Simulation summary

According to DFT-HSE06, K2ZrTaN6 [I4/mmm] has a density of states within about 0.4 eV of the Fermi level of 0.823 states/eV per atom.
According to BEEF-vdW, Cs3RbIr2Cl2Br10 [Pmm2] (at 8 GPa) has a computed band gap of 0.0 eV.
According to DFT (LDA), L21 Co2FeSi has a net magnetic moment of 1.3 μB per atom. Measurements on it find a saturation moment per atom of 1.488 μB (full Heusler L21).
According to HLE17, TlYbF3 [Pm-3m] (on the lattice of CsYbF3) has an onset of strong absorption (10 per μm) of 6.055 eV, a reflectance at 589 nm of 5.486 %, a refractive index at 589 nm of 1.612, an extinction coefficient at 589 nm of 0.000, a refractive index at 193 nm of 2.157 and an extinction coefficient at 193 nm of 0.308.
According to WC, Li4HfS4 [I-42m] has a mean electron effective mass of 0.66 electron masses.
According to HISS, CrAl [Fd-3m] (-1.5% isotropic strain within the (110) plane) has a net magnetic moment of 0.0 μB per atom.
According to HSE06+D3, SbSe2 [C2/m] (-1% isotropic strain within the (001) plane) has a strain normal to the (001) plane of 1.373 %.
According to DFT-r2SCAN, MgIr2Si2 [Pmmn] has a density of states within about 0.2 eV of the Fermi level of 0.278 states/eV per atom.
According to DFT-PBEsol, MnCoGa [I4mm] (remark: without LO-TO splitting) has a highest zone-center phonon frequency of 274 cm⁻¹.
According to DFT-PBEsol, MnRu2As [P4/mmm] (uud state) (remark: doubtful) has an energy relative to the parallel start of 47.03 meV per Mn atom.
At the DFT-PBEsol level, Hg2BeTe3 [I4/mmm] shows a volume of 25 Å³ per atom.
At the TM level, AuCuIn2O2Se2 [P-4m2] shows a density of states within about 0.2 eV of the Fermi level of 0.221 states/eV per atom.